Computed values

When Ag$_{3}$In [I4/mmm] is calculated with PBEsol, the electronic density of states near the Fermi level (within about 0.2 eV) is 0.290 states/eV per atom and the average v$_{F}$ is 12.69 10⁵ m/s. When oxygen [I4/mmm] is calculated with HSE06+D3(BJ), the electronic density of states near the Fermi level (within about 0.2 eV) is 0.270 states/eV per atom and the average v$_{F}$ is 7.982 10⁵ m/s. When yttrium platinum borocarbide [I4/mmm] (+1% [001] uniaxial strain) is calculated with r2SCAN, the electronic density of states near the Fermi level (within about 0.2 eV) is 0.344 states/eV per atom, the strain energy E$_{s}$ is 1.260 meV atom⁻¹ and the longitudinal stress in uniaxial tension (+) or compression (−) is 3.169 GPa. We ran LDA on MoS$_{4}$Ta [P-6m2] (in the unit cell of MoReS$_{4}$) and found that its electronic density of states near the Fermi level (within about 0.2 eV) is 0.405 states/eV per atom. We ran LAK on CeCo3B2 [P6/mmm] (+2% biaxial strain parallel to (0001)) and found that its electronic density of states near the Fermi level (within about 0.2 eV) is 0.528 states/eV per atom. When AlScSnZn [Pmmm] is calculated with OFR2, the electronic density of states near the Fermi level (within about 0.2 eV) is 0.415 states/eV per atom and the average v$_{F}$ is 6.309 10⁵ m/s. We ran PBEsol on Au5Ag4Sb [P3m1] (at 4 GPa) and found that its electronic density of states near the Fermi level (within about 0.2 eV) is 0.268 states/eV per atom. When Re$_{3}$S$_{4}$Se$_{2}$ [P3m1] is calculated with r2SCAN-L, the electronic density of states near the Fermi level (within about 0.2 eV) is 0.955 states/eV per atom. When Ba$_{2}$NdO$_{6}$Ru [Fm-3m] is calculated with PBEsol (remark: doubtful: the run may have ended in a false, metastable or unconverged electronic or spin state), the electronic density of states near the Fermi level (within about 0.2 eV) is 1.038 states/eV per atom, the spin polarisation near the Fermi level is -26.43 % and the largest on-site spin moment is 1.166 Bohr magnetons. Experiment gives Ba2NdO6Ru (P21/c) an ordered moment of 2.3 μB (powder, for Nd, 7 K, neutron diffraction). When MgCeNi2P2 [P-3m1] is calculated with r2SCAN, the electronic density of states near the Fermi level (within about 0.2 eV) is 0.538 states/eV per atom. We ran mBEEF on NpS$_{2}$ [P4/nmm] and found that its electronic density of states near the Fermi level (within about 0.2 eV) is 1.802 states/eV per atom, its spin polarisation near the Fermi level is 87.78 % and its largest on-site spin moment is 3.728 Bohr magnetons. When CoCu2Al4 [Cmmm] is calculated with LDA, the electronic density of states near the Fermi level (within about 0.2 eV) is 0.287 states/eV per atom. We ran r2SCAN on T′-La2CuO4 [I4/mmm] and found that its electronic density of states near the Fermi level (within about 0.2 eV) is 0.107 states/eV per atom. When AlIn$_{3}$Sb$_{4}$ [P2/m] is calculated with OFR2, the electronic density of states near the Fermi level (within about 0.2 eV) is 0.611 states/eV per atom. When CdAuP [P63/mmc] (on the lattice of CaAuP) is calculated with TM, the electronic density of states near the Fermi level (within about 0.2 eV) is 0.307 states/eV per atom. When niobium (+3.6% shear, axes [110] and [001]) is calculated with LDA+SOC, the electronic density of states near the Fermi level (within about 0.2 eV) is 1.579 states/eV per atom and the average v$_{F}$ is 5.400 10⁵ m/s. We ran LAK on TiSe [Pnma] and found that its electronic density of states near the Fermi level (within about 0.2 eV) is 0.501 states/eV per atom. When CrCu7 [Fm-3m] is calculated with LDA, the electronic density of states near the Fermi level (within about 0.2 eV) is 0.412 states/eV per atom, the spin polarisation near the Fermi level is -19.73 % and the largest on-site spin moment is 2.987 Bohr magnetons. When CrN$_{5}$VW$_{3}$ [R3m] (at 3 gigapascals) is calculated with HSE06 (remark: not the ground state), the electronic density of states near the Fermi level (within about 0.2 eV) is 0.259 states/eV per atom, the spin polarisation near the Fermi level is 9.12 % and the largest on-site spin moment is 2.575 Bohr magnetons. When 1T-vanadium ditelluride ((0001) in-plane biaxial strain of +3%) is calculated with MS0, the electronic density of states near the Fermi level (within about 0.2 eV) is 0.562 states/eV per atom, the average v$_{F}$ is 3.337 10⁵ m/s, the spin polarisation near the Fermi level is 61.64 % and the largest on-site spin moment is 1.589 Bohr magnetons. When Ge$_{2}$Mg$_{2}$Se$_{3}$Te$_{3}$ [Cm] ((001) in-plane biaxial strain of +1%) is calculated with rev-vdW-DF2, the electronic density of states near the Fermi level (within about 0.2 eV) is 0.139 states/eV per atom, the strain energy E$_{s}$ is 0.689 meV atom⁻¹ and the average in-plane normal stress (+ tensile, − compressive) is 0.429 GPa. When AlCa$_{2}$Cu$_{3}$Sn$_{4}$ [P-4m2] (in the unit cell of Ca$_{2}$Cu$_{3}$AlGe$_{4}$) is calculated with optB88-vdW, the electronic density of states near the Fermi level (within about 0.2 eV) is 0.190 states/eV per atom. We ran SCAN+rVV10 on HfMoSi3C5 [P3m1] (remark: doubtful: the average over energy may be far from the value at the Fermi level itself, and can even change the other way) and found that its electronic density of states near the Fermi level (within about 0.2 eV) is 0.365 states/eV per atom. When Cu2PbAs2 [I-42d] is calculated with OFR2, the electronic density of states near the Fermi level (within about 0.2 eV) is 0.372 states/eV per atom. We ran rSCAN on LaPt3 [Pm-3m] and found that its electronic density of states near the Fermi level (within about 0.2 eV) is 0.548 states/eV per atom and its average v$_{F}$ is 4.696 10⁵ m/s. We ran PBEsol on CaFe$_{4}$Ge$_{4}$La [P4/mmm] and found that its electronic density of states near the Fermi level (within about 0.2 eV) is 0.939 states/eV per atom, its spin polarisation near the Fermi level is -49.29 %, its G$_{VRH}$ is 52.85 GPa, its Hill-averaged Young's modulus is 137.3 GPa, its elastic modulus C$_{11}$ is 200.3 GPa and its elastic modulus C$_{12}$ is 65.35 GPa. We ran optPBE-vdW on BaMgNi$_{5}$P$_{2}$ [P4/mmm] and found that its electronic density of states near the Fermi level (within about 0.2 eV) is 0.638 states/eV per atom. We ran HSE03 on C$_{2}$SeSnZr$_{4}$ [P-6m2] ((0001) in-plane biaxial strain of -0.75%) and found that its electronic density of states near the Fermi level (within about 0.2 eV) is 0.330 states/eV per atom. We ran HSE06 on AgCu$_{5}$Ni$_{2}$ [C2/m] ((010) in-plane biaxial strain of +2%) and found that its electronic density of states near the Fermi level (within about 0.2 eV) is 0.258 states/eV per atom, its spin polarisation near the Fermi level is -13.37 % and its largest on-site spin moment is 0.884 Bohr magnetons. We ran r2SCAN on LaLi3Al2 [P6/mmm] (remark: doubtful: the cells may differ in a second way, such as a distortion that only some of them made, so their differences needn't come from the stated change) and found that its electronic density of states near the Fermi level (within about 0.2 eV) is 0.646 states/eV per atom. We ran WC on Al$_{3}$FeRh$_{2}$ [P4/mmm] (+5.4% shear, axes [100] and [001]) and found that its electronic density of states near the Fermi level (within about 0.2 eV) is 0.516 states/eV per atom. We ran GAM on UNiGa [P-62m] and found that its electronic density of states near the Fermi level (within about 0.2 eV) is 1.980 states/eV per atom, its spin polarisation near the Fermi level is 70.27 % and its largest on-site spin moment is 2.432 Bohr magnetons.